First-principles data

MgCd2Pd3Zn2 [Immm]; DFT-PBEsol; density of states within about 0.4 eV of the Fermi energy 0.270 states/eV per atom; G_Hill 42.49 GPa; modulus of elasticity (Hill average) 113.9 GPa; highest phonon frequency at q = 0 for the cell used in the calculation 268.8 cm-1; energy relative to the composition-weighted average of Mg₃Pd₃Zn₂ and Cd₃Pd₃Zn₂ in their Immm forms -7.879 meV per atom; νH 0.340
AlWSeS₃ [Amm2]; SOGGA (remark: doubtful: the cells may differ in a second way, such as a distortion that only some of them made, so their differences needn't come from the stated change); density of states within about 0.4 eV of the Fermi energy 0.382 states/eV per atom
WMo2Mn [Imm2]; DFT (LDA); density of states within about 0.4 eV of the Fermi energy 1.129 states/eV per atom
La5YAu4Zn2 [I4mm]; hybrid DFT (HSE06); density of states within about 0.4 eV of the Fermi energy 0.658 states/eV per atom
Ca3LaFe4C4 [I4mm], -1.5% biaxial strain in the (100) plane, other dimensions held; DFT (r2SCAN); density of states within about 0.4 eV of the Fermi energy 0.740 states/eV per atom; strain energy per atom 4.493 meV per atom; ⟨σ∥⟩ (tension positive) -2.892 GPa
AlSc₃N [Pm-3m]; DFT (r2SCAN); density of states within about 0.4 eV of the Fermi energy 0.436 states/eV per atom; highest phonon frequency at q = 0 for the cell used in the calculation 508.2 cm-1
Ge₂MnTe₄ [C2/m]; MGGAC; density of states within about 0.4 eV of the Fermi energy 0.350 states/eV per atom; spin polarisation near the Fermi level 7.59 %; largest atomic spin magnetic moment 4.134 μ_B
Ag₄TiMg [Cmmm]; DFT (LDA); density of states within about 0.4 eV of the Fermi energy 0.511 states/eV per atom
Ga₂GeSb₂Te₇ [P-3m1]; DFT (r2SCAN); density of states within about 0.4 eV of the Fermi energy 0.293 states/eV per atom
Ag4Au2In [Cm]; DFT (r2SCAN); density of states within about 0.4 eV of the Fermi energy 0.264 states/eV per atom; highest phonon frequency at q = 0 for the cell used in the calculation 142.9 cm-1; energy relative to the composition-weighted average of Ag₆In and Au₆In in their C2/m forms -53.76 meV per atom
Co5Ge [Amm2]; hybrid DFT (HSE06) (remark: doubtful: this method may have relaxed the cell to another structure than the given one); density of states within about 0.4 eV of the Fermi energy 0.313 states/eV per atom; spin polarisation near the Fermi level -36.39 %
AlMoTi₂C₂ [P3m1]; HSE03; density of states within about 0.4 eV of the Fermi energy 0.309 states/eV per atom
RuCo₃Y₂P₄ [C222]; DFT-PBEsol; density of states within about 0.4 eV of the Fermi energy 0.561 states/eV per atom; spin polarisation near the Fermi level -3.31 %; G_Hill 107.4 GPa; modulus of elasticity (Hill average) 266.3 GPa; highest phonon frequency at q = 0 for the cell used in the calculation 434.9 cm-1; largest atomic spin magnetic moment 0.574 μ_B
Pt₄Pd₄Zr [Cm]; DFT-PBEsol; density of states within about 0.4 eV of the Fermi energy 0.871 states/eV per atom; G_Hill 82.04 GPa; modulus of elasticity (Hill average) 220.2 GPa; highest phonon frequency at q = 0 for the cell used in the calculation 208.5 cm-1; energy relative to the composition-weighted average of ZrPt₈ and ZrPd₈ in their I4/mmm forms -20.60 meV per atom; νH 0.342
AlB2-type TiB2 [P6/mmm]; TM; density of states within about 0.4 eV of the Fermi energy 0.138 states/eV per atom
Al₂AgCo₂ [Cm]; optB86b-vdW; density of states within about 0.4 eV of the Fermi energy 0.852 states/eV per atom; spin polarisation near the Fermi level -37.03 %; largest atomic spin magnetic moment 1.033 μ_B
Al3BP3Sb [Pmm2]; DFT (r2SCAN); density of states within about 0.4 eV of the Fermi energy 0.064 states/eV per atom
YLaP₂ [P4/mmm]; DFT (LDA); density of states within about 0.4 eV of the Fermi energy 0.171 states/eV per atom; energy relative to the composition-weighted average of LaP and YP in their Fm-3m forms 51.65 meV per atom
AuPtNb₆ [Pm-3]; MS1; density of states within about 0.4 eV of the Fermi energy 1.054 states/eV per atom
Bi₆In₃CaSr₂ [C2/m], shear strain of +4.5% between the [001] and [010] directions; HISS+SOC; density of states within about 0.4 eV of the Fermi energy 0.414 states/eV per atom; strain energy per atom 1.784 meV per atom; σ_shear 0.439 GPa
AlNi [Pmmn]; DFT-PBEsol; density of states within about 0.4 eV of the Fermi energy 0.447 states/eV per atom; G_Hill 70.08 GPa; modulus of elasticity (Hill average) 184.3 GPa; energy per atom referenced to the CsCl-type structure 69.55 meV per atom; νH 0.315; polycrystalline longitudinal elastic wave velocity vl 6.585 km s⁻¹; vs observed: AlNi (Pm-3m): shear modulus = 71.5 GPa (polycrystal, 295 K), Young's modulus = 184 GPa (single crystal, aggregate average of measured single-crystal constants); AlNi (CsCl type (B2), Pm-3m): Poisson's ratio = 0.31
Ni3Ag [Pmm2]; AM05; density of states within about 0.4 eV of the Fermi energy 1.536 states/eV per atom; spin polarisation near the Fermi level -56.77 %; largest atomic spin magnetic moment 0.529 μ_B
Sc3Ir3Rh3Al2Ga [Imm2]; r2SCAN+SOC; density of states within about 0.4 eV of the Fermi energy 0.208 states/eV per atom; energy relative to the composition-weighted average of ScIrRhGa and ScIrRhAl in their F-43m forms -0.846 meV per atom
Sn₃TiS₆Te₂ [P3m1], uniaxial [11-20] strain of -3%; HSE06+D3(BJ); density of states within about 0.4 eV of the Fermi energy 0.170 states/eV per atom; strain energy per atom 7.263 meV per atom; applied uniaxial stress (σ > 0 for tension) -3.581 GPa
Mn₆V₃NbTa₂ [Cmmm], (010) plane strained biaxially by +2%; r2SCAN+SOC; density of states within about 0.4 eV of the Fermi energy 0.374 states/eV per atom
delta′-NbN [P6₃/mmc]; optB88-vdW; density of states within about 0.4 eV of the Fermi energy 0.231 states/eV per atom
Y3ZrCo6Al2 [R3m]; DFT (r2SCAN); density of states within about 0.4 eV of the Fermi energy 0.952 states/eV per atom; highest phonon frequency at q = 0 for the cell used in the calculation 383.6 cm-1; energy relative to the composition-weighted average of Zr₂Co₃Al and Y₂Co₃Al in their R-3m forms 14.06 meV per atom
AlB2-type MnB₂; EV93; density of states within about 0.4 eV of the Fermi energy 0.215 states/eV per atom; largest atomic spin magnetic moment 2.642 μ_B; vs observed: ordered moment = 2.6 μB (powder, for Mn, neutron diffraction)
Ir₂GdSi₂ [I4/mmm]; PBEsol+U; density of states within about 0.4 eV of the Fermi energy 0.338 states/eV per atom; largest atomic spin magnetic moment 6.927 μ_B
Al₂ScYGe₂ [Pm]; hybrid DFT (HSE06); density of states within about 0.4 eV of the Fermi energy 0.258 states/eV per atom; highest phonon frequency at q = 0 for the cell used in the calculation 336.7 cm-1; energy relative to the composition-weighted average of ScAlGe and YAlGe in their Cmcm forms 16.77 meV per atom
ordered Mg₀.₅Cd₀.₅Sc₄Zr [I4/mmm], +1.6% (110) biaxial strain, out-of-plane dimension fixed; DFT-PBEsol; density of states within about 0.4 eV of the Fermi energy 1.443 states/eV per atom; strain energy per atom 5.626 meV per atom; ⟨σ∥⟩ (tension positive) 2.326 GPa
L10 PdMn, uniaxial [001] strain of +3%; r2SCAN+SOC; density of states within about 0.4 eV of the Fermi energy 0.344 states/eV per atom; largest atomic spin magnetic moment 4.128 μ_B; maximum absolute site-resolved orbital moment m_orb 0.005 μ_B; vs observed: unstrained PdMn (CuAuI type, P4/mmm): ordered moment = 4.4 μB (for Mn, 298 K, neutron diffraction)